| Crystal | Symmetry | Case | Functional | Result | lab value |
|---|---|---|---|---|---|
| FeB-type ZrSi | - | - | DFT-PBEsol | volume 17.3 Å³/atom | volume 17.41 Å³/atom (diffraction) |
| LaLuTa2O8 | C2, monoclinic | neutral La-on-Ta antisite defect (LaTa) (site 1 of 2), 24-atom cell, from the pure elements | PET-OMat-S (machine-learned potential) | formation energy 4.38 eV | - |
| L10 MnGa | P4/mmm | - | PBE+rVV10L | density of states within about 0.2 eV of the Fermi level 0.481 states/eV per atom; mean Fermi velocity 5.070 10⁵ m/s; spin polarisation near the Fermi level -28.72 %; largest spin moment on one atom 2.532 μB | - |
| MgTiB4 | P6/mmm, hexagonal | - | DFT-PBE | density of states within about 0.4 eV of the Fermi level 0.158 states/eV per atom | - |